Calculated properties

r2SCAN+SOC predicts that Ba$_{6}$SSe$_{3}$Te$_{2}$ (C2/m) has an average volume per atom of 38.5 Å³ per atom. DFT-HSE06 gives Zr$_{2}$CoRh (P4/mmm) an average volume per atom of 17.2 Å³ per atom. DFT-r2SCAN gives ordered Mg$_{0.2}$Cd$_{0.8}$S$_{0.4}$Se$_{0.6}$ (Imm2) (-3% biaxial strain in the (001) plane) an average volume per atom of 26.3 Å³ per atom. PBE0 gives CaGeTe$_{2}$ (P1) a theoretical energy band gap of 1.99 eV. DFT-HSE06 gives Cu$_{4}$Ni$_{2}$Sn$_{3}$Sb$_{3}$ (R32) (+2% biaxial strain in the (11-20) plane) a theoretical energy band gap of 0.00 eV. SG4 gives ordered BeGe$_{0.5}$Si$_{0.5}$P$_{2}$ (I-4) a formation enthalpy of -0.31 eV per atom. OFR2 predicts that RhIn$_{2}$ (Fm-3m) has an average volume per atom of 20.8 Å³ per atom. r2SCAN+D4 gives ordered BaSe$_{0.25}$Te$_{0.75}$ (Pmmm) (-2.4% biaxial strain in the (001) plane) a min. optical phonon freq. at Γ (imag. as negative) of 38.80 cm^-1, an average high-frequency dielectric constant of 5.336 and a directionally averaged long-wavelength refractive index of 2.310. ωB97X predicts that Sb2S2Se (R-3m) has a theoretical minimum vertical band gap of 5.532 eV. Experimentally, Sb2S2Se (alloy, Pnma) has a band gap of 1.42 eV (film, optical transmission). r2SCAN+rVV10 predicts that MgCdZnSe$_{3}$ (P1) has a directional harmonic mean hole mass ⟨1/m$_{h}$*⟩⁻¹ of 0.362 m0 and an energy relative to the composition-weighted average of Mg$_{2}$ZnSe$_{3}$ and Cd$_{2}$ZnSe$_{3}$ in their Cc forms of 0.358 meV per atom. DFT-HSE06 predicts that Cu$_{3}$In$_{4}$ (Cmmm) has a theoretical energy band gap of 0.00 eV. DFT-PBEsol gives ordered GaMo$_{0.5}$W$_{0.5}$O$_{4}$F (P-4m2) a min. optical phonon freq. at Γ (imag. as negative) of -68.09 cm^-1. DFT-PBEsol predicts that Sn$_{3}$SbO$_{4}$F$_{3}$ (R3) has a directional harmonic mean hole mass ⟨1/m$_{h}$*⟩⁻¹ of 1.989 m0, a polycrystalline shear modulus in the Voigt-Reuss-Hill approximation of 6.74 GPa, an E$_{Hill}$ of 17.81 GPa, an elastic constant C$_{11}$ of 21.48 GPa and an elastic constant C$_{12}$ of 5.89 GPa. revTPSS gives A15 Ti$_{3}$Pt (+4.5% shear strain between [001] and [110]) a density of states within about 0.2 eV of the Fermi energy of 1.214 states/eV per atom. GFN1-xTB (tight binding) predicts that VPd$_{7}$ (I4/mmm) (+1% uniaxial strain along [110]) has a min. optical phonon freq. at Γ (imag. as negative) of 85.41 cm^-1. HSE06+D3 predicts that InBiCl$_{6}$ (P312) has a min. optical phonon freq. at Γ (imag. as negative) of 37.08 cm^-1.